First-principles data

With GFN1-xTB (tight binding), we obtain for SC16 aluminum arsenide a theoretical Vickers hardness (H_v, empirical model) of 5.359 GPa, a polycrystalline P-wave velocity of 5.118 km s⁻¹, a transverse wave speed c_T in a polycrystalline solid of 2.851 km s⁻¹ and a Debye temperature Θ_D from the average sound velocity of 351.9 K. Experimentally, AlAs (F-43m) has a Knoop hardness of 5 GPa and a longitudinal speed of sound of 5.7 km/s (approximate, derived from GaAs/AlAs superlattice line frequencies with elastic model, along growth axis, Raman folded acoustic phonons). Experimentally, AlAs (sphalerite, F-43m) has a Debye temperature of 417 K.
With PBEsol, we obtain for B4As3N (P-43m) a theoretical Vickers hardness (H_v, empirical model) of 22.36 GPa, a polycrystalline P-wave velocity of 8.460 km s⁻¹, a transverse wave speed c_T in a polycrystalline solid of 5.375 km s⁻¹ and a Debye temperature Θ_D from the average sound velocity of 781.4 K.
Calculations on In2Ga2PAs3 (F-43m) with PET-OMAD-S (machine-learned potential) yield a theoretical Vickers hardness (H_v, empirical model) of 4.507 GPa, a polycrystalline P-wave velocity of 4.373 km s⁻¹, a transverse wave speed c_T in a polycrystalline solid of 2.388 km s⁻¹ and a Debye temperature Θ_D from the average sound velocity of 272.0 K.
With LDA, we obtain for Ge7Si (P-43m) a theoretical Vickers hardness (H_v, empirical model) of 8.603 GPa, a polycrystalline P-wave velocity of 5.421 km s⁻¹, a transverse wave speed c_T in a polycrystalline solid of 3.318 km s⁻¹ and a Debye temperature Θ_D from the average sound velocity of 392.1 K.
Calculations on Al8GaInAs4P6 (Pm) with PBEsol yield a theoretical Vickers hardness (H_v, empirical model) of 6.367 GPa, a polycrystalline P-wave velocity of 6.323 km s⁻¹, a transverse wave speed c_T in a polycrystalline solid of 3.538 km s⁻¹ and a Debye temperature Θ_D from the average sound velocity of 419.5 K.
Calculations on diamond cubic silicon (Fd-3m) with Tersoff (force field) yield a theoretical Vickers hardness (H_v, empirical model) of 7.803 GPa, a polycrystalline P-wave velocity of 8.462 km s⁻¹, a transverse wave speed c_T in a polycrystalline solid of 4.712 km s⁻¹ and a Debye temperature Θ_D from the average sound velocity of 575.1 K. As measured, Si (Fd-3m) has a Vickers hardness of 12 GPa, a longitudinal speed of sound of 9 km/s (293 K), a transverse speed of sound of 5.34 km/s and a Debye temperature of 640 K.
Calculations on Ga4As3Sb (P-43m) with WC yield a theoretical Vickers hardness (H_v, empirical model) of 5.476 GPa, a polycrystalline P-wave velocity of 4.574 km s⁻¹, a transverse wave speed c_T in a polycrystalline solid of 2.626 km s⁻¹ and a Debye temperature Θ_D from the average sound velocity of 298.3 K.
With r2SCAN, we obtain for alpha-tin (Fd-3m) a theoretical Vickers hardness (H_v, empirical model) of 3.791 GPa, a polycrystalline P-wave velocity of 3.571 km s⁻¹, a transverse wave speed c_T in a polycrystalline solid of 2.122 km s⁻¹ and a Debye temperature Θ_D from the average sound velocity of 213.1 K. As measured, it has a Debye temperature of 210 K (gray, calorimetric, low-temperature limit). As measured, Sn (I41/amd) has a Vickers hardness of 5 kgf/mm², or 0.049 GPa (typical value) and a transverse speed of sound of 1.67 km/s (298 K). As measured, Sn (white, I41/amd) has a longitudinal speed of sound of 3.3 km/s (298 K).